Simulation summary

r2SCAN+D3(BJ) run on ordered In0.25Ga0.75Se (#156), phosphorus substitutional on selenium (site 4 of 4), substitution level 1/16 finished: substitutional energy = 1.44 eV
PET-OMat-S (machine-learned potential) run on ordered Sc0.8In0.2N(001) surface (#87), 6.8 Å thin film finished: surface energy per unit area = 1.03 J/m^2
PBEsol run on MoN (#139) finished: electronic DOS in a window of about ±0.2 eV centered on the Fermi energy = 0.446 states/eV per atom, Fermi-surface average of v_F = 4.899 10⁵ m/s
PBE run on Cd2HgZn2Se5 (Cm) finished: average volume per atom = 27.3 A^3/atom
SCAN run on TaNb3P4 (C2) (remark: doubtful: it includes the strain energy of another functional's geometry) finished: mixing energy relative to NbP and TaP in the I41md structure = -0.671 meV/atom
HSE06@PBE run on Ga2SeS (P-3m1), sheet, 4 layers finished: VBM depth below vacuum = 5.78 eV
PBE run on α-NaVO3(001) surface (#15), 8.3 Å thin film finished: VBM depth below vacuum = 6.73 eV
r2SCAN run on α-quartz BeF2 (P3121) finished: average volume per atom = 10.8 A^3/atom; vs measured: volume 11.21 Å³/atom (100 K, diffraction)
rigid-ion Morse (force field) run on Mg2SiO4(010) surface (#55), 4.4 Å thin film finished: surface energy per unit area = 1.84 J/m^2
HSE06 run on ordered HgSe0.5Te0.5 (#156) finished: theoretical band gap = 0.00 eV
PBE run on HfZr3CN3 (#38) finished: average distance d_avg from C to the 6 nearest atoms = 2.292 Å
PBEsol run on Li2Sr2CTe (Pmn21), (100) surface, 4.1 Å film finished: VBM depth below vacuum = 2.23 eV
PET-OMat-S (machine-learned potential) run on L12 PdCu3 finished: G_Hill = 55.90 GPa, modulus of elasticity (Hill average) = 149.7 GPa, C11 = 195.2 GPa, C12 = 134.4 GPa, C44 = 84.02 GPa
PBE+D3(BJ) run on BiSb3Te6 (#8), chlorine substitutional on tellurium (site 4 of 6), substitution level 1/18 finished: substitutional energy = -0.40 eV
PBE+rVV10L run on NbW2CrP2 (P4mm), (110) surface, 9.0 Å film (remark: doubtful) finished: vacuum work function = 4.76 eV
LDA run on Ca2Mg2OF6 (#59) finished: electron effective mass m* = 0.50 m₀